Simulation summary

## hexagonal MnCN<sub>2</sub> [P-6m2], in the unit cell of FeCN<sub>2</sub>
PET-OMat-S (machine-learned potential) results
Γ-point frequency of the computational cell's topmost phonon branch: 2091 1/cm

## MgGeTe2 [R-3m]
r2SCAN meta-GGA results
remark: doubtful
average electron effective mass: 0.20 mₑ

## rhombohedral VTiCN [R3m], under 5 GPa
HSE06 hybrid DFT results
density of states within about 0.2 eV of the Fermi energy: 0.292 states/eV per atom
average electron speed at the Fermi level: 5.817 10⁵ m/s

## cubic Na<sub>4</sub>Ca<sub>4</sub>As<sub>3</sub>P [P-43m]
r2SCAN meta-GGA results
average electron effective mass: 0.62 mₑ

## Ag2Al [C2/m]
r2SCAN meta-GGA results
volume per atom: 17 A^3/atom

## orthorhombic RbCN [Pmmn]
DFT (PBEsol) results
average electron effective mass: 1.16 mₑ

## cubic SrAuSb [F-43m]
DFT (PBEsol) results
volume per atom: 28 A^3/atom
lab value: SrAuSb (P63/mmc): volume = 27.40 Å³/atom (diffraction)

## monoclinic Cd<sub>5</sub>HgSe<sub>2</sub>Te<sub>4</sub> [C2]
PET-MAD-S 1.6+D3(BJ) (machine-learned potential) results
bulk modulus B: 43 GPa

## trigonal Pt<sub>4</sub>S<sub>5</sub>Te<sub>3</sub> [P3m1]
rVV10 results
volume per atom: 23 A^3/atom

## orthorhombic Mn<sub>2</sub>SnS<sub>4</sub> [Cmmm], +2.25% [010]/[100] shear strain
AM05 results
largest local spin magnetic moment μ<sub>spin</sub>: 4.186 Bohr magnetons

## rhombohedral Cu<sub>5</sub>Mg [R32]
r2SCAN meta-GGA results
density of states within about 0.2 eV of the Fermi energy: 0.289 states/eV per atom
direction-averaged Drude plasma frequency: 7.542 eV
Drude plasma frequency for light polarized in the basal plane: 7.334 eV
Drude ħω_p (c-axis component): 7.942 eV
mean ρ<sub>0</sub> × λ over crystal directions: 8.629 10⁻¹⁶ Ω m²
ρλ figure of merit for basal-plane transport: 9.037 10⁻¹⁶ Ω m²

## LaNiSi2 [R-3m], on the lattice of SrNiSi2
HSE06 hybrid DFT results
density of states within about 0.2 eV of the Fermi energy: 0.322 states/eV per atom
average electron speed at the Fermi level: 6.954 10⁵ m/s